* chalcopyrite AgGaS2: DFT (PBEsol) average electron effective mass 0.13 mₑ
* ordered Hg0.25Cd0.75S0.875Se0.125 (P3m1, No. 156): TASK average electron effective mass 0.18 mₑ
* SrCa2Te3 (C2/c, No. 15): optPBE-vdW ΔH_f -1.8 eV per atom
* NbW2MoS8 (P3m1, No. 156), -1.2% uniaxial strain along [1-100]: GFN1-xTB (tight binding) (remark: doubtful: it relaxed to a cell whose proportions differ from the given one's by over 8%) mean density of states in a window of roughly ±0.4 eV centred on E_F 0.265 states/eV per atom, E_strain 1.163 meV per atom, applied uniaxial stress (σ > 0 for tension) -1.942 GPa
* Co3AuNi4 (Cm, No. 8): DFT (PBEsol) calculated density 11.12 g/cm³, mean nearest-neighbour (NN) spacing 2.442 Å, unit-cell parameter a 16.38 Å, b lattice parameter 2.542 Å, unit cell dimension c 4.381 Å, lattice angle β of the conventional cell 95.08 degrees
* Ta3Mn8Mg (P3m1, No. 156): DFT (PBEsol) calculated density 11.06 g/cm³, mean nearest-neighbour (NN) spacing 2.462 Å, unit-cell parameter a 4.729 Å, unit cell dimension c 7.806 Å, mean Mg-site bond distance (CN = 16) 2.805 Å
* Pb2HfSnO6 (P4/mmm, No. 123): DFT (PBEsol) average volume per atom 14 Å3/atom
* HfCo4Ge3 (I4/mmm, No. 139): DFT (PBEsol) mean density of states in a window of roughly ±0.2 eV centred on E_F 0.530 states/eV per atom, spin polarisation of the electronic states near the Fermi level 7.03 %, G_VRH 57.17 GPa, E_VRH 156.1 GPa, single-crystal elastic constant C11 274.5 GPa, single-crystal elastic constant C12 150.4 GPa
* Sn2CoN2 (I4/mmm): DFT (PBEsol) average volume per atom 14 Å3/atom
* Ni5Cu7 (P3m1, No. 156), at 4.5 GPa: DFT (PBEsol) mean density of states in a window of roughly ±0.4 eV centred on E_F 0.926 states/eV per atom, spin polarisation of the electronic states near the Fermi level -32.50 %, max. atomic spin moment m_s 0.436 Bohr magnetons
* PdSeBr (C2/m, No. 12), on the lattice of PdSBr: rev-vdW-DF2 average electron effective mass 0.37 mₑ
* Mg2Zn3STe4 (R3m): DFT (PBEsol) ΔH_f -0.6 eV per atom
* LiAgPbN2 (P-4m2, No. 115): DFT (PBEsol) average volume per atom 15 Å3/atom
* Ca8Pd6CuAg (Fmm2), -1.5% biaxial strain in the (100) plane: DFT (r2SCAN) average volume per atom 23 Å3/atom
* Bi2O2Se (I4/mmm), -0.8% uniaxial strain along [100]: TASK calculated E_g 1.4 eV
* Ag4SeO5 (I4/m, No. 87): PET-OMAD-S (machine-learned potential) compression modulus 125 GPa
* VWMoPd (I4mm): r2SCAN+SOC mean density of states in a window of roughly ±0.4 eV centred on E_F 0.670 states/eV per atom
* ordered In0.8Al0.2P0.8As0.2 (R3m, No. 160): BLYP (remark: doubtful: it includes the strain energy of another functional's geometry) ΔH_f -0.3 eV per atom
* Ge5Si4C (Imm2, No. 44), at 5 GPa: DFT (r2SCAN) mean density of states in a window of roughly ±0.2 eV centred on E_F 0.036 states/eV per atom
* C2H3AuClN (P21/m, No. 11): r2SCAN+rVV10 ΔH_f -0.1 eV per atom
* Ti2Cu3 (P4/nmm, No. 129): r2SCAN+D3(BJ) average volume per atom 13 Å3/atom; vs experimental value: volume 13.67 Å³/atom (diffraction)
* W4Mo3 (I4/mmm, No. 139), +2% uniaxial strain along [110]: DFT (r2SCAN) unit-cell parameter a 3.185 Å, unit cell dimension c 22.07 Å, calculated density 15.19 g/cm³, mean nearest-neighbour (NN) spacing 2.722 Å, shortest W–neighbor distance in the first coordination shell 2.722 Å, maximum first-shell W–neighbour separation r_max 2.777 Å
* HZn2PSe5 (P-1): mBJ (remark: doubtful) hole effective mass m_h* harmonically averaged over directions 1.940 mₑ
* Zr2MnFeIr2Al2 (P-4m2, No. 115): r2SCAN+rVV10 (remark: doubtful; without LO-TO splitting) maximum zone-center phonon frequency (no LO-TO splitting) 317 cm-1